TiTaMnPt [No. 216]
functional: GW (G0W0 from PBE)
computed band gap: 0.00 eV

AsFCl2 [No. 8], under an applied pressure of 6 GPa
functional: r²SCAN+D3(BJ)
volume per atom: 19.5 Å^3/atom

ScAuPtZn [No. 216]
functional: DFT (r2SCAN)
volume per atom: 16.6 Å^3/atom

TaOsP [No. 189]
functional: DFT-PBEsol
remark: without LO-TO splitting
top zone-centre optical mode: 429 cm^-1

Pt2InF8 [C2/m]
functional: r²SCAN+rVV10
average DOS within approximately ±0.4 eV of the Fermi level: 0.230 states/eV per atom

ZrRh3 [No. 221], lattice fixed to that of TiRh3
functional: hybrid DFT (HSE06)
remark: without LO-TO splitting
top zone-centre optical mode: 268 cm^-1

Sr2BaAl [No. 99]
functional: hybrid DFT (HSE06)
lowest ω_opt(Γ) (< 0 if imaginary): 50.79 cm^-1

Mg2Sc2Cu3Zn [No. 115]
functional: DFT-PBEsol
c33: 116.4 GPa
c44: 62.91 GPa
Poisson's ratio (Voigt–Reuss–Hill average): 0.285
polycrystalline longitudinal sound velocity: 5.268 km s⁻¹
speed of sound (shear waves, polycrystal): 2.888 km s⁻¹
Debye temperature from elastic constants: 380.3 K

SnGe2Si5 [No. 25], -3.6% (100) biaxial strain, out-of-plane dimension fixed
functional: PET-OMat-S (machine-learned potential)
remark: without LO-TO splitting
top zone-centre optical mode: 503 cm^-1

Heusler TaCo2Al, -1.5% isotropic strain within the (001) plane
functional: DFT (r2SCAN)
average DOS within approximately ±0.2 eV of the Fermi level: 0.206 states/eV per atom
mean Fermi velocity ⟨vF⟩: 4.844 10⁵ m/s
degree of spin polarisation around EF: 100 %
maximum local spin moment: 1.157 Bohr magnetons
total energy per atom referenced to zero strain: 6.275 meV atom⁻¹
mean in-plane stress (negative in compression): -5.238 GPa
observed: unstrained TaCo2Al (Fm-3m): ordered moment = 0.75 μB (for Co)

InGaZnO4 [R3m]
functional: r²SCAN+D3(BJ)-ATM
volume per atom: 11.6 Å^3/atom

HfSnS2Te2 [P-3m1]
functional: DFT (LDA)
c33: 52.32 GPa
c44: 20.25 GPa
Poisson's ratio (Voigt–Reuss–Hill average): 0.259

ScRhPtAu [No. 47]
functional: PET-MAD-S 1.6 (machine-learned potential)
volume per atom: 16.0 Å^3/atom

ilmenite nickel(II) titanate, uniaxially strained by +1.5% along [1-100]
functional: PET-OMat-S (machine-learned potential)
remark: not the ground state
total energy per atom referenced to zero strain: 1.548 meV atom⁻¹
applied uniaxial stress (σ > 0 for tension): 3.271 GPa

nickel monoaluminide (NiAl) [No. 59]
functional: DFT (r2SCAN)
volume per atom: 12.2 Å^3/atom
observed: NiAl (Pm-3m): volume = 11.96 Å³/atom (diffraction)

MgCuGa [No. 189], lattice fixed to that of MgCuAl
functional: DFT-PBEsol
phonon-limited basal-plane resistivity at 300 K: 13.13 micro-ohm cm
phonon-limited resistivity along the c axis at 300 K: 8.701 micro-ohm cm
e-ph coupling constant: 0.476
electron mean free path at 300 K: 9.770 nm

zincblende cadmium sulphide, uniaxially strained by +2% along [001]
functional: PET-OMAD-S (machine-learned potential)
lattice thermal conductivity at 300 K, averaged over x, y and z: 16.94 W/m·K
lattice thermal conductivity perpendicular to the c axis at 300 K: 16.51 W/m·K
κL,c(300 K): 17.81 W/m·K
isotropic average of the lattice thermal conductivity tensor at 300 K in the absence of isotopic disorder: 17.87 W/m·K
observed: unstrained CdS (P63mc): thermal conductivity = 20 W/(m K) (283 K, handbook value), thermal conductivity = 20 W/(m K) (along c, 300 K); unstrained CdS (greenockite, P63mc): thermal conductivity = 14 W/(m K) (in the basal plane)

HgZn3Se2Te2 [No. 156], uniaxial [11-20] strain of +3%, laterally clamped
functional: BLYP
total energy per atom referenced to zero strain: 4.220 meV atom⁻¹
applied uniaxial stress (σ > 0 for tension): 1.569 GPa

GaAl4P2As3 [I-4m2], +1.5% uniaxial strain along [110], other dimensions held
functional: rev-vdW-DF2
total energy per atom referenced to zero strain: 1.709 meV atom⁻¹
applied uniaxial stress (σ > 0 for tension): 1.667 GPa

CaMn2Sn2 [I4/mmm]
functional: DFT (r2SCAN)
computed band gap: 0.00 eV

delafossite silver indium oxide [No. 166], uniaxially strained by -2.4% along [1-100]
functional: HSEsol
computed band gap: 1.58 eV
observed: unstrained AgInO2 (3-layer polytype, R-3m): band gap = 2.05 eV (powder, diffuse reflectance)

V3Mo3Ge2Si [No. 189]
functional: SevenNet-0 (machine-learned potential)
GH: 35.86 GPa
Young's modulus (Voigt–Reuss–Hill average): 101.3 GPa
c11: 269.3 GPa
c12: 214.0 GPa
c13: 168.8 GPa
c33: 189.5 GPa

Zn3AsClI2 [No. 6]
functional: PET-OMAD-S+D3(BJ) (machine-learned potential)
bulk elastic modulus: 34 GPa

Cd2HgZnS4 [No. 160]
functional: DFT-PBEsol
computed minimum direct energy gap: 0.558 eV